We ran r²SCAN+rVV10 on intermetallic Ca2CuNi2 (Immm) and found that its E_f is -0.09 eV atom⁻¹. When HZnOF (Pnma) is calculated with HSE, the lattice parameter a is 10.35 Å, the lattice parameter b is 3.148 Å, the unit-cell edge length c is 4.704 Å, the ρ is 4.393 g/cm3 and the mean NN distance is 1.460 Å. As measured, it has a = 10.228, b = 3.112, c = 4.716 Å (diffraction, on the paper's own axes). We ran GGA-PBEsol on NaPtPS4 (I4/mcm) and found that its CBM effective mass is 0.54 m0. When Cs2Sr2PAs (P4mm) is calculated with PBEsol+D3(BJ), the E_f is -0.82 eV atom⁻¹. When Ca2GaIO6 (R3) is calculated with GGA-PBEsol, the mean atomic volume is 14.5 Å3/atom. When InAl3As2Sb2 (R3m) is calculated with AM05 (remark: without LO-TO splitting), the maximum zone-center phonon frequency (no LO-TO splitting) is 353 cm-1. We ran HSE on Al5PSb4 (I-4) (+2.4% biaxial strain in the (001) plane) and found that its calculated energy gap is 1.58 eV. When KBC (P63/mmc) is calculated with r²SCAN, the E_f is 0.12 eV atom⁻¹. When Hf2GaP (Cmcm) is calculated with PET-OMat-S (machine-learned potential), the bulk modulus B_0 is 130 GPa. We ran HSE on intermetallic BaLa (P-6m2) (in the unit cell of BaSr) and found that its DOS near E_F (about ±0.2 eV) is 2.191 states/eV per atom and its ⟨v_F⟩ is 1.994 10⁵ m/s. When lanthanum palladium zinc silicide (LaPdZnSi2) (I-4m2) is calculated with r²SCAN, the mean atomic volume is 18.2 Å3/atom. We ran HISS on InGa6P7 (R3m) and found that its calculated E_g (direct) is 2.370 eV. When Sb2OSSe (C2/m) is calculated with r²SCAN+D3(BJ), the hole eff. mass (directional harmonic avg.) is 0.940 m0. When NaMg2GaO4 (I-42m) is calculated with GGA-PBEsol, the mean atomic volume is 12.4 Å3/atom. When Ru2GeGa (P4/mmm) is calculated with HSE, the E_f is -0.48 eV atom⁻¹. When Hg2SnSiBi4 (I-4) is calculated with GGA-PBEsol (remark: without LO-TO splitting), the maximum zone-center phonon frequency (no LO-TO splitting) is 275 cm-1. We ran HSE on Au3AsS4 (Pmn21) (remark: doubtful: it relaxed to a cell whose proportions differ from the given one's by over 8%) and found that its CBM effective mass is 2.43 m0. We ran GGA-PBEsol on CaCuGeSi2 (I4mm) and found that its DOS near E_F (about ±0.2 eV) is 0.206 states/eV per atom, its free-carrier plasma energy averaged over all directions is 5.526 eV, its basal-plane Drude plasma energy ħω_p is 6.516 eV, its Drude plasma frequency for light polarized along c is 2.587 eV, its (ρλ)_avg over directions is 17.91 10⁻¹⁶ Ω m² and its in-plane ρ_0 × λ (⊥ c) is 13.37 10⁻¹⁶ Ω m². We ran HSE on intermetallic NbIrCo2 (P4/mmm) (biaxially strained by -1.6% in the (110) plane) (remark: without LO-TO splitting) and found that its maximum zone-center phonon frequency (no LO-TO splitting) is 282 cm-1. When LiThNSe (R-3m) (sheared by +2.25% between the [11-20] and [1-100] axes) is calculated with r²SCAN, the strain energy is 1.329 meV atom⁻¹ and the shearing stress (τ) is 0.989 GPa. When ordered In0.5Al0.5P (P-4m2) (biaxially strained by -1.5% in the (100) plane) is calculated with r²SCAN, the unit-cell edge length c is 11.23 Å, the ρ is 3.751 g/cm3, the mean NN distance is 2.425 Å, the smallest first-neighbour distance of indium is 2.507 Å, the maximum distance from In to its first-shell neighbors is 2.527 Å and the strain perpendicular to the (100) plane is 1.040 %. We ran HSE on potassium lithium phosphide (KLi2P) (Pmmn) and found that its CBM effective mass is 0.32 m0. When α-Ga2O3 (R-3c) (biaxially strained by +3% in the (10-10) plane) is calculated with GFN1-xTB (tight binding), the strain energy is 6.526 meV atom⁻¹ and the mean in-plane stress (negative in compression) is 2.445 GPa. When ordered ZnSe0.5Te0.5 (I-42d) is calculated with r²SCAN, the hole eff. mass (directional harmonic avg.) is 0.298 m0 and the E − E(P3m1) is -21.44 meV atom⁻¹. When Zr2TaSe4Te2 (P3m1) is calculated with rVV10, the E_f is -0.93 eV atom⁻¹. When titanium platinum nitride (Ti2PtN) (R-3m) (in the unit cell of Ti2RhN) is calculated with r²SCAN, the DOS near E_F (about ±0.2 eV) is 0.519 states/eV per atom, the ⟨v_F⟩ is 3.788 10⁵ m/s, the free-carrier plasma energy averaged over all directions is 4.481 eV, the basal-plane Drude plasma energy ħω_p is 5.254 eV, the (ρλ)_avg over directions is 11.60 10⁻¹⁶ Ω m² and the in-plane ρ_0 × λ (⊥ c) is 8.394 10⁻¹⁶ Ω m². We ran PET-OMat-S (machine-learned potential) on NiSbTe (Pmn21) and found that its bulk modulus B_0 is 79 GPa. We ran PET-MAD-S 1.6+D3(BJ) (machine-learned potential) on Ca4TeSeF4 (Cmmm) and found that its bulk modulus B_0 is 62 GPa. We ran GGA-PBEsol on FrOsF6 (R-3m) and found that its bulk modulus B_0 is 12 GPa. When Ga4CN2O (I-42m) is calculated with sX-LDA, the calculated E_g (direct) is 2.503 eV. When GaAl7N8 (P3m1) is calculated with GGA-PBEsol, the mean atomic volume is 10.6 Å3/atom. When intermetallic HfGa5 (Cmmm) is calculated with HSE, the calculated energy gap is 0.00 eV.